compound & space group & case & theory & remark & result & experiment \\
\hline
SrMnCoP2 & I-4m2 & - & PBEsol+DMFT & - & maximum PM-phase persistent d-shell moment 0.384 μ_B; largest instantaneous d-electron local moment 1.959 μ_B; effective mass enhancement 1.359 & - \\
RhPt$_2$Ga$_2$ & P$\bar{3}$m1 & - & PBEsol & - & elastic tensor component C$_{33}$ 290.6 GPa; elastic tensor component C$_{44}$ 60.69 GPa; ν (Hill average) 0.343; polycrystalline P-wave velocity 4.507 km/s; S-wave velocity of the polycrystalline material 2.203 km/s; θ$_D$ from the mean sound velocity 297.1 K & - \\
zirconia & P4$_2$/nmc & - & r2SCAN & without LO-TO splitting & maximum zone-center phonon frequency (no LO-TO splitting) 647 cm-1 & highest zone-centre phonon 648 cm⁻¹ (tetragonal, powder, Raman spectroscopy) \\
ScRhCu$_2$ & P4/mmm & - & PBEsol & - & compression modulus 156 GPa & - \\
MgCd$_4$SSe$_4$ & R3m & - & vdW-DF2 & - & theoretical minimum direct energy gap 0.371 eV & - \\
Mg$_2$YIr$_2$ & I4/mmm & - & r2SCAN & - & lowest ω$_{opt}$(Γ) (< 0 if imaginary) 67.25 cm-1 & - \\
1T-hafnium diselenide & - & ε_[11$\bar{2}$0] = -1.5%, uniaxial & r2SCAN+D3(BJ) & without LO-TO splitting & maximum zone-center phonon frequency (no LO-TO splitting) 226 cm-1 & - \\
MgZnO$_2$ & C2/m & - & r2SCAN & - & min. Zn–1NN distance 2.127 Å; longest center-to-vertex distance in the Zn coordination polyhedron 2.138 Å & - \\
Na$_2$NiPd$_2$ & C2/m & - & HISS & - & theoretical VBM–CBM gap 0.00 eV & - \\
SrSb3 & C2/m & - & PBEsol & - & volume per atom 32.2 Å³ per atom & - \\
CoCr$_2$SnO$_6$ & R3 & - & HSE06 & - & lowest ω$_{opt}$(Γ) (< 0 if imaginary) 166.6 cm-1 & - \\
LuO$_2$ & Immm & - & r2SCAN & - & volume per atom 12.7 Å³ per atom & - \\